Simulation summary

GGA-PBEsol gives Cs2MgZnAg2S4 [C222, orthorhombic] (remark: doubtful) an orientationally averaged effective hole mass (harmonic average) of 0.704 m₀.
TASK gives a sheet of MgPbBr4 [P2/m] (2 layers) a calculated direct band gap of 5.043 eV.
GAM gives a (110)-oriented surface of Tl2Pb2Se3 [C2/m, monoclinic] (film thickness 8.2 Å) (remark: doubtful: it includes the strain energy of another functional's geometry) a surface energy of 0.17 J/m².
LDA gives YScInN3 [P4/nmm, tetragonal] (remark: doubtful: it includes the strain energy of another functional's geometry) an E_f of -1.47 eV per atom.
r²SCAN predicts that Sc2IrPt3 [R-3m, rhombohedral] has a volume per atom of 17.2 Å³/atom.
GGA-PBEsol predicts that Fe substituting for Al in Nb2WAlC2 [P63mc] (1 in 8) (remark: doubtful) has a substitutional energy of 1.23 eV.
PET-OMat-S+D3(BJ) (machine-learned potential) gives Bi6SeS5Te3 [Cm, monoclinic] a bulk modulus K of 31 GPa.
r²SCAN predicts that Ti6InGaO2 [Amm2, orthorhombic] has a density ρ of 5.888 g/cm3, an average nearest-neighbor distance ⟨d_NN⟩ of 2.223 angstrom, a length of lattice vector a of 8.548 angstrom, a cell length b of 3.076 angstrom, a lattice parameter c of 10.80 angstrom and a mean separation ⟨d⟩ between gallium and its 8 closest neighbors of 2.707 angstrom.
r²SCAN predicts that a (11-20)-oriented surface of CuO2Br [R-3m, rhombohedral] (film thickness 7.9 Å) (remark: doubtful) has a WF of 5.93 eV.
WC predicts that In2Ga2S3Se3 [R3, rhombohedral] (remark: doubtful: it includes the strain energy of another functional's geometry) has an E_f of -0.52 eV per atom.
r²SCAN+SOC gives a neutral Se vacancy (site 1 of 2) in Pb7Se4Te3 [Immm] (28-atom cell, from the pure elements) (remark: doubtful: it includes the strain energy of another functional's geometry) an E_form of 2.31 eV.
HSE06+BSE gives K2Al2SeS3 [P1] a median optical transition energy E_med of 6.619 eV.
HSE gives MgCu2TiS4 [I-4] a calculated energy band gap of 2.10 eV.
HSE predicts that a (11-20)-oriented surface of SrPtAs [P-6m2, hexagonal] (film thickness 10.6 Å) has a calculated energy band gap of 0.00 eV. Experiment gives bulk SrPtAs (P63/mmc) a band gap of 0 eV (a metal, no gap).
r²SCAN predicts that a (010)-oriented surface of MgZn4Se4Te [Cm, monoclinic] (film thickness 8.2 Å) has a surface energy of 0.40 J/m².
HSE predicts that a neutral Ba vacancy (site 1 of 2) in LiBa3Ru2O9 [P-3m1] (30-atom cell, from the pure elements) (remark: doubtful: it includes the strain energy of another functional's geometry) has an E_form of 7.91 eV.